Crystal  Symmetry  System  Method  Remark  Result  observed
magnesium dichloride (MgCl2)  Cmcm  -  PBE+D3(BJ)  -  ρ_calc 2.070 g/cm³; mean NN distance 2.415 Å; cell parameter a 4.291 Å; unit cell dimension b 7.473 Å; lattice constant c 9.527 Å; shortest Mg–X distance (X any atom) 2.382 Å  MgCl2 (hexagonal, R-3m): density = 2320 kg/m³ (298 K)
Ga2AlAs3  P-4m2  P-4m2 order with 44% unlike pairs  MACE-MPA-0+D3(BJ) (machine-learned potential)  -  ΔE_f -0.36 eV per atom  -
ReMoS4  -  two-dimensional crystal, under an in-plane biaxial strain of +0.75%  DFT (PBEsol)  -  calculated band gap 0.00 eV  -
InGaS2  P4/mmm  -  DFT (r2SCAN)  -  calculated band gap 0.00 eV  -
Bi2Te3-type diindium tritelluride  -  -  r²SCAN+rVV10  doubtful: it includes the strain energy of another functional's geometry  ΔE_f -0.37 eV per atom  In2Te3 (ZnS type, F-43m): formation enthalpy = -199 kJ/mol (298 K)
ordered Si0.5Sn0.5  R3m  -  PET-MAD-S 1.6 (machine-learned potential)  -  average volume per atom 27.1 A^3/atom  -
VZrS4  P-6m2  -  DFT (r2SCAN)  doubtful  total magnetic moment per atom 0.17 Bohr magnetons per atom  -
HInO2  Pnnm  on the lattice of HGaO2  HSE06@PBE  -  calculated direct gap E_g,dir 5.236 eV  HInO2 (Pmn21): optical gap = 3.7 eV (at an unstated temperature, by diffuse reflectance, on a powder)
rock-salt indium(III) nitride  -  -  rev-vdW-DF2  -  bulk modulus 161 GPa  bulk modulus = 170 GPa
Zn2MgTe3  Cm  under uniaxial strain of +3% in the [100] direction, other dimensions fixed  PBEsol0  -  calculated band gap 2.59 eV  -
Sn2Cu2Th  P4/nmm  (001)-plane biaxial strain: +2%, cell clamped out of plane  DFT (r2SCAN)  -  energy relative to the unstrained structure 10.49 meV atom⁻¹; average in-plane normal stress (+ tensile, − compressive) 3.835 GPa  -
BaSiO3  Amm2  -1% biaxial strain in the (001) plane  DFT (PBEsol)  -  average in-plane normal stress (+ tensile, − compressive) -2.624 GPa  -